Al2 C1 Te1 in R3m by DFT-PBEsol (remark: doubtful: it includes the strain energy of another functional's geometry) -> formation energy per atom 0.07 eV per atom
lead hafnium zirconium oxide (Pb$_4$Hf$_3$ZrO$_{12}$) in I4mm by DFT-PBEsol -> formation energy per atom -2.63 eV per atom
hafnium platinum selenide (HfPtSe$_4$), two-dimensional (2D) nanosheet by DFT-PBEsol -> formation energy per atom -0.82 eV per atom
C1 Hf1 N1 Nb1 in R3m by MACE-MPA-0 (machine-learned potential) -> formation energy per atom -1.15 eV per atom
Ge1 Pb3 S1 Se1 Te2 in Pmm2 by DFT-PBE -> formation energy per atom -0.37 eV per atom
MnBi2Te4 in R-3m, sheet, 1 layer by optB88-vdW -> formation energy per atom -0.13 eV per atom
B1 PbS by PET-OMat-S (machine-learned potential) -> formation energy per atom -0.55 eV per atom; vs experiment: formation enthalpy -100.4 kJ/mol, or -0.5203 eV/atom (298 K)
Ge1 Mo2 Si3 in Amm2 by DFT (r2SCAN) (remark: doubtful: it includes the strain energy of another functional's geometry) -> formation energy per atom -0.35 eV per atom
Ge10SiCP12, sheet by SCAN (remark: doubtful: it includes the strain energy of another functional's geometry) -> formation energy per atom 0.08 eV per atom
Ge1 Si1 Ti1 in Fdd2 by DFT-PBEsol -> formation energy per atom -0.57 eV per atom
Br2 I1 Tl3 in P$\bar{6}$m2 by PET-MAD-S 1.6 (machine-learned potential) -> formation energy per atom -1.00 eV per atom
HfZrGe2O8 in I-4 by DFT-PBE (remark: doubtful: it includes the strain energy of another functional's geometry) -> formation energy per atom -2.54 eV per atom
Ga7As4Sb3 in R3 by DFT-PBE -> formation energy per atom -0.25 eV per atom
Br1 Fe2 P1 in P4mm, two-dimensional (2D) nanosheet, 1L by PBE+rVV10L (remark: doubtful: it includes the strain energy of another functional's geometry) -> formation energy per atom 0.00 eV per atom
CuAg3Cl4 in P-43m by revPBE -> formation energy per atom -0.51 eV per atom
C2 Hf1 Si1 in P6$_3$mc by DFT-PBE -> formation energy per atom -0.06 eV per atom
yttrium scandium aluminum nitride (Y$_2$Sc$_2$AlN$_5$) in Cm by DFT-PBE (remark: doubtful: it includes the strain energy of another functional's geometry) -> formation energy per atom -1.74 eV per atom
As3 Ga2 In2 P1 in C2 by DFT (r2SCAN) (remark: doubtful: it includes the strain energy of another functional's geometry) -> formation energy per atom -0.41 eV per atom
GaAlO3 in R3c by DFT-PBE (remark: doubtful: it includes the strain energy of another functional's geometry) -> formation energy per atom -2.36 eV per atom
rutile VO$_2$ by DFT (LDA) -> formation energy per atom -2.85 eV per atom; vs experiment: formation enthalpy -713 kJ/mol (tetragonal)
B20 MnSi by DFT (LDA) (remark: doubtful: it includes the strain energy of another functional's geometry) -> formation energy per atom -0.55 eV per atom; vs experiment: formation enthalpy -14.48 kcal/mol (298 K)
zirconium vanadium silicide (ZrV$_2$Si$_6$) in C222 by MACE-MPA-0 (machine-learned potential) -> formation energy per atom -0.43 eV per atom
TiOBr in Pmmn, sheet, 1 layer by rev-vdW-DF2 -> formation energy per atom -2.36 eV per atom
hafnium nickel arsenide (HfNi$_4$As$_2$) in P4$_2$/mnm by DFT (LDA) (remark: doubtful: it includes the strain energy of another functional's geometry) -> formation energy per atom -0.56 eV per atom
Al3 As2 P3 Sb1 Tl3 in P31m by PET-OMat-S+D3(BJ) (machine-learned potential) -> formation energy per atom -0.05 eV per atom
Sn2GeSi5 in R3m by DFT-PBEsol -> formation energy per atom 0.12 eV per atom
paradamite (HZn$_2$AsO$_5$) by DFT (r2SCAN) -> formation energy per atom -1.51 eV per atom; vs experiment: HZn2AsO5 (Pnnm): formation enthalpy -1402 kJ/mol (powder, 298.15 K, acid-solution calorimetry in 5 N HCl)
lanthanum hafnium titanium oxide (La$_4$HfTi$_3$O$_{14}$) in R$\bar{3}$m by MACE-MPA-0 (machine-learned potential) -> formation energy per atom -3.53 eV per atom
Br2 Cs3 I2 Rb1 in R$\bar{3}$m by DFT-PBEsol -> formation energy per atom -1.79 eV per atom
Mo1 Se4 Te4 W3 in Pm by DFT (r2SCAN) (remark: doubtful: it includes the strain energy of another functional's geometry) -> formation energy per atom -0.34 eV per atom
Hf1 N2 O1 Ti1 in Cc by SevenNet-l3i5 (machine-learned potential) -> formation energy per atom -2.07 eV per atom
Al5 As2 In1 P4 in Cm by PBE+D3(BJ) (remark: doubtful: it includes the strain energy of another functional's geometry) -> formation energy per atom -0.44 eV per atom